Calculated properties

Within DFT (LDA), a sheet of PbTe is found to have a conduction band minimum below the vacuum level of 3.5 eV.
Within WC, Mn3Co2Ni7 (P2/m) (+1.6% biaxial strain in the (001) plane) is found to have an electronic DOS in a window of about ±0.4 eV centered on the Fermi energy of 1.312 states/eV per atom, a spin polarisation in the vicinity of the Fermi level of 17.74 % and a largest atomic spin magnetic moment of 2.828 Bohr magnetons.
Within r2SCANh, Hf2ZrMoO8 (Amm2) is found to have a magnetization M of 0.2 μ_B/atom.
tetragonal Ge$_{2}$SiSn (P-4m2, #115) (uniaxial [100] strain of -3%) was studied in DFT (PBE), where its lowest Γ-point phonon frequency excluding acoustic modes (imaginary reported as negative) equals 67.74 cm^-1.
zinc-blende ClCu (F-43m, #216) (uniaxial [001] strain of -1%) was studied in PBE+D4, where its volume per atom equals 19 Å³/atom. Experiment gives unstrained ClCu (F-43m) a volume of 19.90 Å³/atom (diffraction).
Within DFT (PBE), Ba2ZrTiO6 (P4mm) (+1% biaxial strain in the (001) plane) is found to have a theoretical E$_{g}$^dir of 2.347 eV.
Within DFT (PBE), CsAlO2 (Fd-3m) (+2% biaxial strain in the (001) plane) is found to have an E$_{strain}$ of 4.225 meV/atom and an average in-plane stress (σ$_{xx}$ + σ$_{yy}$)/2 (tensile > 0) of 2.009 GPa.
Rb2TaNbO6 (Pm) was studied in DFT (PBEsol), where its volume per atom equals 13 Å³/atom.
Li2Ca2Mg2O5 (P-3m1) was studied in DFT (PBE), where its lowest Γ-point phonon frequency excluding acoustic modes (imaginary reported as negative) equals 123.4 cm^-1 and its mean electronic dielectric constant ε$_{∞}$ equals 3.466.
monoclinic HfPtSe$_{4}$ (C2/m, #12) (biaxial ε$_{∥}$ = -1.6%, (100) plane) was studied in rev-vdW-DF2, where its electronic DOS in a window of about ±0.2 eV centered on the Fermi energy equals 0.156 states/eV per atom, its E$_{strain}$ equals 4.337 meV/atom and its average in-plane stress (σ$_{xx}$ + σ$_{yy}$)/2 (tensile > 0) equals -1.787 GPa.
monoclinic BaMn$_{2}$O$_{7}$Sb$_{2}$ (C2, #5) was studied in PBE+U, where its formation energy per atom equals -2.1 eV per atom.
monoclinic CNZr$_{2}$ (C2/m, #12) (biaxial ε$_{∥}$ = +1.2%, (001) plane) was studied in DFT (PBE), where its d$_{max}$ from Zr to its first coordination shell equals 2.382 Å and its perpendicular strain ε$_{⊥}$ along the (001) normal equals -0.596 %.
trigonal AlGa$_{5}$N$_{6}$ (P3m1, #156) (biaxial ε$_{∥}$ = -1.2%, (10-10) plane) was studied in GFN1-xTB (tight binding), where its volume per atom equals 13 Å³/atom.
Within DFT (PBE), hexagonal Ir$_{2}$LiTl (P6$_{3}$/mmc, #194) (lattice parameters set to LiCo$_{2}$Tl values) is found to have an electronic DOS in a window of about ±0.2 eV centered on the Fermi energy of 0.808 states/eV per atom.
Within SevenNet-0 (machine-learned potential), orthorhombic CO$_{6}$Ti$_{2}$ (C222, #21) is found to have an incompressibility of 94 GPa.
hexagonal MgS (P6$_{3}$mc, #186) was studied in DFT (PBEsol), where its density equals 2.075 g cm⁻³, its mean nearest-neighbour (NN) spacing equals 2.446 Å, its cell length a equals 4.002 Å, its lattice constant c equals 26.01 Å and its mean Mg-site bond distance (CN = 4) equals 2.447 Å. In experiments on MgS (Fm-3m), the density is 2.68 g/cm³ (pycnometry).
Within GFN1-xTB (tight binding), rhombohedral GeSi (R-3m, #166) (biaxial ε$_{∥}$ = -1%, (11-20) plane) is found to have an E$_{strain}$ of 2.192 meV/atom and an average in-plane stress (σ$_{xx}$ + σ$_{yy}$)/2 (tensile > 0) of -1.517 GPa.
Within HSE06@PBE, Ba2BiTaS6 (R-3) is found to have a theoretical E$_{g}$^dir of 1.866 eV.
monoclinic AsIn$_{7}$P$_{6}$ (Cm, #8) was studied in GFN1-xTB (tight binding), where its Debye temperature (elastic) equals 247.3 K.
tetragonal BaO$_{6}$SrZr$_{2}$ (P4/mmm, #123) (biaxial ε$_{∥}$ = -0.75%, (001) plane) was studied in DFT (PBEsol), where its volume per atom equals 14 Å³/atom.
tetragonal PbSi$_{6}$Sn (P-42m, #111) was studied in DFT (PBEsol) (remark: doubtful), where its G$_{VRH}$ equals 39.15 GPa, its Young's modulus E in the Hill approximation equals 99.09 GPa, its second-order elastic constant C$_{11}$ equals 108.1 GPa, its second-order elastic constant C$_{12}$ equals 54.52 GPa, its second-order elastic constant C$_{13}$ equals 48.70 GPa and its second-order elastic constant C$_{33}$ equals 114.1 GPa.
tetragonal Ge$_{3}$Sn (P-4m2, #115) (uniaxial [110] strain of -1%) was studied in DFT (PBE), where its electronic DOS in a window of about ±0.2 eV centered on the Fermi energy equals 0.048 states/eV per atom.
Within MS2, orthorhombic Pt$_{3}$S$_{4}$Sn (Pmmm, #47) is found to have an electronic DOS in a window of about ±0.2 eV centered on the Fermi energy of 0.151 states/eV per atom.
trigonal MoN$_{2}$W (P3m1, #156) (P3m1 ordering, 6% unlike pairs) was studied in DFT (PBEsol), where its electronic DOS in a window of about ±0.4 eV centered on the Fermi energy equals 0.381 states/eV per atom.
orthorhombic CoFe$_{3}$NiPd (Amm2, #38) (uniaxial [001] strain of +1.5%) was studied in DFT (PBEsol), where its electronic DOS in a window of about ±0.2 eV centered on the Fermi energy equals 0.855 states/eV per atom, its spin polarisation in the vicinity of the Fermi level equals -55.35 %, its largest atomic spin magnetic moment equals 2.774 Bohr magnetons, its E$_{strain}$ equals 1.009 meV/atom and its σ (uniaxial, tension positive) equals 1.833 GPa.
Within DFT (PBE), trigonal C$_{3}$MoSi$_{2}$ (P3m1, #156) is found to have a volume per atom of 11 Å³/atom.
Within PBE+D3(BJ), monoclinic MoNb$_{2}$S$_{8}$W (Cm, #8) (uniaxial [001] strain of -1.5%) is found to have an E$_{strain}$ of 2.658 meV/atom and a σ (uniaxial, tension positive) of -2.988 GPa.
Within DFT (PBE), Sn3Ge3N8 (R3) is found to have an electron band mass of 0.12 mₑ.
Within MACE-MPA-0 (machine-learned potential), orthorhombic BCoFe (Fmmm, #69) ((100) in-plane biaxial strain of +1.6%, no out-of-plane cell relaxation) is found to have an E$_{strain}$ of 7.670 meV/atom and an average in-plane stress (σ$_{xx}$ + σ$_{yy}$)/2 (tensile > 0) of 8.376 GPa.
Within MS2, tetragonal Li$_{2}$NbO$_{6}$Ta (I4mm, #107) (biaxial ε$_{∥}$ = +0.75%, (001) plane) is found to have an E$_{strain}$ of 1.115 meV/atom and an average in-plane stress (σ$_{xx}$ + σ$_{yy}$)/2 (tensile > 0) of 2.154 GPa.
Cd2SSe (R-3m) was studied in MACE-MPA-0 (machine-learned potential), where its volume per atom equals 22 Å³/atom.
Within DFT (PBEsol), monoclinic BiNa$_{6}$O$_{8}$Sb (P2, #3) (biaxial ε$_{∥}$ = -3%, (100) plane) is found to have an E$_{strain}$ of 11.03 meV/atom and an average in-plane stress (σ$_{xx}$ + σ$_{yy}$)/2 (tensile > 0) of -4.627 GPa.